First-principles data

We ran PET-MAD-S 1.6 (machine-learned potential) on TaTi4W5 (P4/mmm) (remark: without LO-TO splitting) and found that its highest zone-center phonon is 277 cm⁻¹.
When orthorhombic MnIrBi3 (Cmmm, orthorhombic) is calculated with MACE-MPA-0 (machine-learned potential) (remark: doubtful: it relaxed to a cell whose proportions differ from the given one's by over 8%), the lowest optical phonon at the zone centre (negative if imaginary) is 21.22 cm⁻¹.
We ran DFT-LDA on Zr6CrAs2 (P-62m) (at 15 GPa) and found that its calculated band gap is 0.00 eV.
We ran DFT (r2SCAN) on tetragonal Tl2NiH4 (I4/mmm, tetragonal) and found that its volume is 14.3 Å³ per atom.
When Ti2SSe3 (P2/m) is calculated with TM (remark: doubtful: it includes the strain energy of another functional's geometry), the energy relative to the Pmm2 order is -5.504 meV/atom.
When trigonal CsLiTeSe (P3m1, trigonal) is calculated with DFT (PBEsol), the volume is 35.0 Å³ per atom.
We ran MACE-MPA-0 (machine-learned potential) on cubic Y2S3 (diyttrium trisulfide) (Ia-3, cubic) and found that its volume is 26.0 Å³ per atom. Experiment gives Y2S3 (P21/m) a volume of 23.57 Å³/atom (293 K, diffraction).
We ran DFT (r2SCAN) on tetragonal NbW2Re4 (I4mm, tetragonal) and found that its volume is 15.6 Å³ per atom.
We ran DFT (r2SCAN) on NpNi2 (R-3m) (+1.5% uniaxial strain along [0001]) (remark: doubtful: the result may have an error that comes from the set-up or the analysis) and found that its largest spin moment on one atom is 3.332 μB.
We ran revTPSS on tetragonal Hf2ZrGeO8 (I-42m, tetragonal) (remark: doubtful: it includes the strain energy of another functional's geometry) and found that its formation energy is -3.06 eV per atom.
When monoclinic Sn2Pt2S3Se5 (Pm, monoclinic) is calculated with DFT-LDA, the calculated smallest direct gap is 0.373 eV.
We ran MACE-MPA-0 (machine-learned potential) on orthorhombic AgCu2MnSe4 (Ama2, orthorhombic) and found that its transverse speed of sound in a polycrystal is 1.516 km/s and its elastic Debye temperature is 179.2 K.